Computed values

Ra2ZnTeO6 in #225
functional: hybrid DFT (HSE06)
calculated largest spacing between adjacent energy levels near the Fermi level: 2.202 eV
calculated ε(lowest unoccupied) − ε(highest occupied): 2.202 eV

SrB4O7 (strontium tetraborate) in #31, Zn atom occupying a B lattice site (site 2 of 2), 1 in every 16 substituted
functional: r2SCAN+rVV10
remark: doubtful: the cell isn't fully relaxed
calculated largest spacing between adjacent energy levels near the Fermi level: 6.860 eV
calculated ε(lowest unoccupied) − ε(highest occupied): 0.327 eV
experimental value: undoped SrB4O7 (orthorhombic Pmn21): optical gap = 10.33 eV (optical absorption edge)

orthorhombic antimony trisulfide, Pb atom occupying a Sb lattice site (3-fold site), 1 in every 16 substituted
functional: r2SCAN+rVV10+SOC
calculated largest spacing between adjacent energy levels near the Fermi level: 1.371 eV
calculated ε(lowest unoccupied) − ε(highest occupied): 0.000 eV
experimental value: undoped Sb2S3 (antimonite, Pnma): band gap = 1.7 eV

LaAgGeTe3 in P21/m, neutral Ge-on-Te antisite (next to 1 Ag, 2 Ge and 3 La), 24-atom cell
functional: DD-RSH-CAM
calculated largest spacing between adjacent energy levels near the Fermi level: 0.530 eV
calculated ε(lowest unoccupied) − ε(highest occupied): 0.228 eV

NaAgV2O4F4 in #13, Zr atom occupying a vanadium lattice site, 1 in every 8 substituted
functional: hybrid DFT (HSE06)
calculated largest spacing between adjacent energy levels near the Fermi level: 1.542 eV
calculated ε(lowest unoccupied) − ε(highest occupied): 1.363 eV
net μ_spin per cell: 1 μB
largest local spin magnetic moment μ_spin: 0.414 μB

polar orthorhombic zirconia, Cd atom occupying a Zr lattice site, 25% Cd-doped
functional: DD-r2SCANH
calculated largest spacing between adjacent energy levels near the Fermi level: 2.999 eV
net μ_spin per cell: 2 μB
largest local spin magnetic moment μ_spin: 0.675 μB
experimental value: ZrO2 (phase not stated): band gap = 5.8 eV (gate oxide)

rhombohedral lanthanum gallate in #167, Hg atom occupying a Ga lattice site, 1 in every 6 substituted
functional: DFT (PBEsol)
calculated largest spacing between adjacent energy levels near the Fermi level: 2.463 eV
calculated ε(lowest unoccupied) − ε(highest occupied): 0.000 eV
experimental value: undoped LaGaO3 (orthorhombic perovskite, Pnma): band gap = 4.4 eV

Pb3SnS4 in #38, As atom occupying a S lattice site (next to 3 Pb and 2 Sn), 1 in every 12 substituted
functional: hybrid DFT (HSE06)
calculated largest spacing between adjacent energy levels near the Fermi level: 0.884 eV
calculated ε(lowest unoccupied) − ε(highest occupied): 0.000 eV